Simulation summary

Q: What does SevenNet-0 (machine-learned potential) give for BaPbHf2O6 (space group Amm2)?
A: The volume is 14.7 Å³/atom.

Q: What does GGA-PBE give for α-Sn (space group Fd-3m) (ε_biax = +0.5% in the (001) plane)?
A: The volume is 37.0 Å³/atom.
When unstrained Sn (Fd-3m) is measured, the volume is 34.19 Å³/atom (diffraction).

Task: estimate the MS2 result for Zr2TiNbC2Si2 (space group Pmm2) (ε_biax = +0.8% in the (010) plane).
Answer: density of states within about 0.2 eV of the Fermi level 0.502 states/eV per atom

Q: What does PET-OMat-S (machine-learned potential) give for Ga4In3Sb7 (gallium indium antimonide) (space group R3m)?
A: The lowest optical phonon at the zone centre (negative if imaginary) is 21.25 cm⁻¹.

Task: estimate the SevenNet-l3i5 (machine-learned potential) result for CdZrCSe (space group P3m1) ([0001] axis strained uniaxially by -1%).
Answer: energy relative to the unstrained cell 0.356 meV/atom and uniaxial stress, positive in tension -0.472 GPa

Q: What does PET-MAD-S 1.6 (machine-learned potential) give for LiTl (space group Fd-3m)?
A: The volume is 21.9 Å³/atom.
As measured, LiTl (Pm-3m) has a volume of 20.32 Å³/atom (diffraction).

Task: estimate the HSE06@PBE result for Al3Ta3N8 (space group Pm) (-1.5% biaxial strain in the (001) plane).
Answer: computed band gap 3.09 eV

Q: What does SevenNet-l3i5 (machine-learned potential) give for CoNiGeSi (space group P21) (ε_biax = -0.8% in the (001) plane)?
A: The energy relative to the unstrained cell is 0.679 meV/atom and the mean in-plane stress, positive in tension is -1.143 GPa.

Q: What does AM05 give for TiOF (space group R-3m) (ε_biax = -0.5% in the (0001) plane)?
A: The density of states within about 0.2 eV of the Fermi level is 0.738 states/eV per atom, the spin polarisation near the Fermi level is 92.93 % and the largest spin moment on one atom is 0.915 μB.

Task: estimate the PET-OMat-S (machine-learned potential) result for MnRu6Al intermetallic (space group P4/mmm).
Answer: shear modulus (Hill average) 92.57 GPa, Young's modulus (Hill average) 244.9 GPa, elastic constant C11 321.9 GPa, elastic constant C12 184.9 GPa, elastic constant C13 187.3 GPa and elastic constant C33 311.6 GPa

Q: What does PET-OMat-S (machine-learned potential) give for ZnZr2NiIn (space group Cmmm)?
A: The bulk modulus is 107 GPa.

Q: What does GGA-PBEsol give for B1 LiCl (ε_biax = +2.4% in the (110) plane)?
A: The density is 2.097 g/cm³, the mean distance to the nearest neighbour is 2.546 Å, the shortest distance from Li to its first shell of neighbours is 2.546 Å, the longest distance from Li to its first shell of neighbours is 2.591 Å and the strain normal to the (110) plane is -1.214 %.
When unstrained LiCl (Fm-3m) is measured, the density is 2.068 g/cm³ (single crystal, 295 K).

Q: What does WC give for Ni4AuCuSn2 intermetallic (space group Amm2)?
A: The density of states within about 0.2 eV of the Fermi level is 0.593 states/eV per atom.

Task: estimate the GGA-PBEsol result for 4H-Ge (ε_biax = +2.25% in the (10-10) plane) (remark: doubtful).
Answer: energy relative to the unstrained cell 10.75 meV/atom

Task: estimate the r²SCAN result for Al6PAs2Sb3 (space group P3m1).
Answer: computed band gap 0.78 eV

Task: estimate the GGA-PBE result for SnP3 (tin phosphide) (space group R-3m) ([0001] axis strained uniaxially by +1.5%).
Answer: mean transverse strain -0.305 %

Task: estimate the GGA-PBE result for GeTiO3 (space group Amm2) (remark: without LO-TO splitting).
Answer: top optical phonon 671 cm-1

Q: What does GGA-PBE give for 2H-SiC (space group P63mc) (+1% uniaxial strain along [0001])?
A: The computed band gap is 2.24 eV.
As measured, unstrained SiC (2H, P63mc) has a band gap of 3.33 eV (indirect, exciton gap).

Task: estimate the GGA-PBEsol result for HfZr2N3 (hafnium zirconium nitride) (space group C2/m).
Answer: density of states within about 0.4 eV of the Fermi level 0.315 states/eV per atom

Q: What does GGA-PBEsol give for RuNiSi4 (ruthenium nickel silicide) (space group R-3m) (2.5 GPa)?
A: The density of states within about 0.2 eV of the Fermi level is 0.344 states/eV per atom.

Task: estimate the LAK result for In5AlP6 (indium aluminum phosphide) (space group P-4m2) ([001] axis strained uniaxially by +2.4%).
Answer: hole mass (harmonic mean over directions) 0.245 m_e

Task: estimate the GGA-PBEsol result for Hf5CuSn3 intermetallic (space group P63/mcm) ([0001] axis strained by +2.4%, remaining dimensions unchanged).
Answer: mean distance to the nearest neighbour 2.805 Å, shortest distance from Hf to its first shell of neighbours 2.663 Å and longest distance from Hf to its first shell of neighbours 3.129 Å

Q: What does GGA-PBE give for Hf2ZrMoC4 (space group C2/m)?
A: The energy of formation is -0.73 eV/atom.

Task: estimate the r²SCAN result for V6CoCu intermetallic (space group P-6m2).
Answer: density of states within about 0.2 eV of the Fermi level 1.236 states/eV per atom, spin polarisation near the Fermi level 21.10 % and largest spin moment on one atom 1.473 μB